{"compound": "Ca₃SbBr₃", "space_group": "Pm-3m", "method": "DFT-r2SCAN", "εs": 10.9}
{"compound": "InNbO₄ (indium niobium oxide)", "space_group": "F-43m", "method": "DFT-PBEsol", "εs": 4.1}
{"compound": "10H-ZnS", "system": "-0.75% biaxial strain parallel to (11-20)", "method": "DFT-PBEsol", "εs": 8.9, "experimental value": "unstrained ZnS (F-43m): static permittivity = 8.9 (300 K, oscillator fit to infrared reflectivity)"}
{"compound": "BeZn₂STe₂", "space_group": "Imm2", "method": "DFT-r2SCAN", "εs": 10.7}
{"compound": "Cd6STe5", "space_group": "C222", "method": "DFT-PBEsol", "remark": "doubtful", "εs": 12.0}
{"compound": "Ga₂S₂Te", "space_group": "I4₁md", "system": "+1.5% biaxial strain parallel to (110)", "method": "DFT-r2SCAN", "εs": 8.4}
{"compound": "Rb₂CdF₂Cl₂", "space_group": "I4/mmm", "method": "r2SCAN+D3(BJ)", "εs": 5.9}
{"compound": "NbVO₅ (niobium vanadium oxide)", "space_group": "Ama2", "system": "+3.6% (001) biaxial strain, out-of-plane dimension fixed", "method": "DFT-r2SCAN", "εs": 15.4}